At the HSE06 level, MgSnO3 (R3c) shows a calculated Eg (direct) of 4.26 eV.

In the lab, Ni2SiO4 (Fd-3m) shows a density of 5.351 g/cm³ (spinel, single crystal, 298 K). According to HSE06, nickel(II) orthosilicate (Fd-3m) has a calculated Eg (direct) of 4.98 eV, a D_calc of 5.34 g cm⁻³ and an energy above the convex hull of competing phases of 17 meV atom⁻¹.

According to HSE06, olivine-type NaTbGeO4 (remark: 4f levels left out) has a calculated Eg (direct) of 5.61 eV.

At the HSE06 level, AgCuZnGeS4 (I-4) shows a calculated Eg (direct) of 1.61 eV, a D_calc of 4.48 g cm⁻³ and an energy above the convex hull of competing phases of 28 meV atom⁻¹.

According to HSE06, Ba3Ga2O6 (I4/mmm) has a calculated Eg (direct) of 2.94 eV and a calculated band gap in the presence of spin-orbit coupling of 2.42 eV.

According to HSE06, stannite Cu2HgGeTe4 has a calculated Eg (direct) of 0.42 eV and a calculated band gap in the presence of spin-orbit coupling of 0.13 eV.

At the r2SCAN+rVV10 level, Zn2Sn2SbAs3 (C2) shows a calculated Eg (direct) of 0.17 eV and a calculated band gap in the presence of spin-orbit coupling of 0.06 eV.

At the HSE06 level, Cu4SnP10 (R3m) shows a calculated Eg (direct) of 1.50 eV and a calculated band gap in the presence of spin-orbit coupling of 1.04 eV.

At the HSE06 level, CuScW2O8 (P2/c) shows a calculated Eg (direct) of 1.97 eV.

According to HSE06, aluminium antimonate (C2/m) has a calculated Eg (direct) of 4.30 eV and a calculated band gap in the presence of spin-orbit coupling of 4.20 eV.

Experimentally, Bi4Ta2O11 (phase not stated) has a density of 9.306 g/cm³ (from XRD lattice parameters). At the HSE06 level, Bi4Ta2O11 (P-1) shows a calculated Eg (direct) of 4.14 eV, a calculated band gap in the presence of spin-orbit coupling of 3.76 eV, a D_calc of 9.16 g cm⁻³ and an energy above the convex hull of competing phases of -1 meV atom⁻¹.

At the HSE06 level, Y3AsO6 (R-3) shows a calculated Eg (direct) of 3.90 eV and a calculated band gap in the presence of spin-orbit coupling of 3.82 eV.

At the HSE06 level, Sr3Al2N4 (Pnna) shows a calculated Eg (direct) of 3.12 eV and a calculated band gap in the presence of spin-orbit coupling of 3.05 eV.

At the HSE06 level, Sc11Ga20VO48 (F222) shows a calculated Eg (direct) of 4.55 eV.

According to HSE06, calcium chromate(VI) (I4_1/a) has a calculated Eg (direct) of 3.65 eV.

At the HSE06 level, Gd3InO6 (Ia-3) shows a calculated Eg (direct) of 3.71 eV and a calculated band gap in the presence of spin-orbit coupling of 3.62 eV.

Measurements on InS (β, orthorhombic) find a smallest direct gap of 2.58 eV. According to HSE06, indium(II) sulfide (P6_3/mmc) has a calculated Eg (direct) of 1.60 eV.

According to HSE06, Cd3Zn2TeSe4 (Cm) has a calculated Eg (direct) of 1.61 eV.

At the HSE06 level, BaBeS2 (I-42d) shows a calculated Eg (direct) of 3.09 eV, a calculated band gap in the presence of spin-orbit coupling of 3.09 eV, a D_calc of 4.00 g cm⁻³ and an energy above the convex hull of competing phases of 140 meV atom⁻¹.

In the lab, SiP (Cmc21) shows a band gap of 1.71 eV. According to HSE06, silicon monophosphide (P6_3/mmc) has a calculated Eg (direct) of 2.38 eV.

At the HSE06 level, HfGeSe3 (Pnma) shows a calculated Eg (direct) of 1.32 eV.

At the HSE06 level, BaAuO2 (C2/m) shows a calculated Eg (direct) of 2.99 eV.

At the HSE06 level, Pb3Te2Br2 (R-3m) shows a calculated Eg (direct) of 1.73 eV.

At the HSE06 level, Cu5Ga9Se16 (P-4m2) shows a calculated Eg (direct) of 1.15 eV and a calculated band gap in the presence of spin-orbit coupling of 1.07 eV.